Computed values

compound; symmetry; case; expt.; method; remark; result
K3Na3Bi7Te14; R-3; (10-14) surface; -; r2SCAN+rVV10; -; surface energy per unit area 0.40 J/m2
ordered Mg0.5Zn0.5As; P2_12_12_1; -; -; HSE06 hybrid DFT; -; "theoretical direct band gap 1.37 eV; theoretical band-gap energy (incl. SOC) 1.08 eV"
Cd6Te5S; Cm; -; -; r2SCAN+rVV10; -; magnetization M 0.00 μ_B/atom
Si5C5H2; P-3m1; (0001) surface; -; r2SCAN+rVV10; -; IP 6.25 eV
ζ-V2O5; C2/m; -; V2O5 (Pmmn): smallest direct gap 2.3 eV (powder, diffuse reflectance), density 3.335 g/cm³; r2SCANh; -; "theoretical direct band gap 2.99 eV; calculated density 3.49 g/cm^3; ΔE vs. competing phases 30 meV atom⁻¹"
Re-Co compound Re3Co; P6_3/mmc; (0001) slab; -; r2SCAN meta-GGA; -; vacuum work function 5.25 eV
TlInSe2; I-42d; (112) surface; -; r2SCAN+rVV10; -; surface energy per unit area 0.46 J/m2
Ba3O(O2)2; I4/mmm; -; -; r2SCAN meta-GGA; -; "calculated density 5.64 g/cm^3; cohesive energy (E_coh) 4.77 eV atom⁻¹"
orthorhombic SnSrO3; Pnma; ion: Mn2+, site: Sr; -; r2SCAN+U, scaled to measurement; -; Mn²⁺ luminescence energy from r2SCAN+U 2.07 eV
scandium zirconium tungsten carbide (Sc6Zr2WC8); P-31m; -; -; r2SCAN meta-GGA; -; atomic volume 13.3 A^3/atom
In23GdAs8Se24; Cm; -; -; r2SCAN+rVV10; -; formation energy from the elements -0.60 eV atom⁻¹
ZnCd3Hf11Mg6KB30; P31m; -; -; r2SCAN meta-GGA; -; "weighted surface energy γ̄ (Wulff shape) 0.68 J/m2; proportion of the equilibrium particle surface occupied by the dominant facet type 79 %; flatness of the equilibrium crystal shape 7.29; degree of elongation of the equilibrium particle shape 1; sphericity (Wulff construction) 0.52; energy of formation of a 5 nm nanocrystal -0.551 eV atom⁻¹"
ordered K0.25Na0.75B8P9; P-4m2; -; -; r2SCAN meta-GGA; -; formation energy from the elements -0.46 eV atom⁻¹
Na4KCs2SbTe2(100) slab; I4/mmm; atoms: as cut; -; HSE06, as a correction to r2SCAN+rVV10; -; "IP (HSE06) 3.71 eV; HSE06 electron affinity 1.71 eV"
paralstonite Ba0.5Ca0.5CO3; -; -; volume 13.41 Å³/atom (diffraction); r2SCAN meta-GGA; -; atomic volume 13.3 A^3/atom
SiC; P6_3; -; -; r2SCAN meta-GGA; -; ΔE vs. competing phases 38 meV atom⁻¹
rubidium lithium oxide (RbLiO); I4_1/acd; -; -; HSE06 hybrid DFT; -; formation energy from the elements -1.37 eV atom⁻¹
gadolinium beryllium scandium oxide (GdBeScO4); Pnma; -; -; r2SCAN meta-GGA; -; formation energy from the elements -3.45 eV atom⁻¹
bismuth iron oxide (BiFeO3); R-3; -; -; r2SCAN+U+rVV10; -; formation energy from the elements -1.46 eV atom⁻¹
SrBeGe; P63/mmc; -; -; r2SCAN meta-GGA; -; formation energy from the elements -0.45 eV atom⁻¹
Cu2InAlSe3S; P1; -; -; r2SCAN meta-GGA; -; theoretical direct band gap 0.80 eV
Bi2P3N7; P-42_1m; -; -; HSE06 hybrid DFT; -; theoretical band gap 2.98 eV
Ta4SiS2(110) slab; I4/mcm; -; -; r2SCAN meta-GGA; -; vacuum work function 4.15 eV
titanium gold nitride (Ti4Au8N3); P-3m1; -; -; r2SCAN meta-GGA; -; "calculated density 13.97 g/cm^3; ΔE vs. competing phases 22 meV atom⁻¹; cohesive energy (E_coh) 4.89 eV atom⁻¹; electronic density of states at the Fermi level N(E_F) 0.37 per eV per atom"
Nb3BiNa11KO16(010) slab; Cm; -; -; r2SCAN meta-GGA; -; surface energy per unit area 0.64 J/m2
gallium aluminum oxide (Ga2Al4O9); P3c1; -; -; r2SCAN meta-GGA; -; magnetization M 0.00 μ_B/atom
CdPbTeO6; P312; neutral vacant O site, O-rich; -; r2SCANh; -; energy of formation 2.40 eV
ordered BeSn0.5Si0.5As2; I-4; -; -; r2SCAN meta-GGA; -; atomic volume 20.6 A^3/atom
Heusler FeCo2Si(110) slab; -; -; -; PET-MAD, on structures that it relaxed and DFT didn't; on (110), with the saddle 0.48 eV below the gas; energy barrier for dissociating gaseous CO on the surface from a machine learning force field (MLFF), with structures optimised by the same model 0.00 eV
Ba-Zr-Al-Bi compound Ba2Zr2Al7Bi; P-3m1; -; -; r2SCAN meta-GGA; -; formation energy from the elements -0.51 eV atom⁻¹
platinum bismuth bromide (Pt2Bi3Br2); R-3m; -; -; r2SCAN+D4; -; bulk modulus K 33 GPa
α-HfNI; -; -; -; HSEsol; -; theoretical band gap 2.54 eV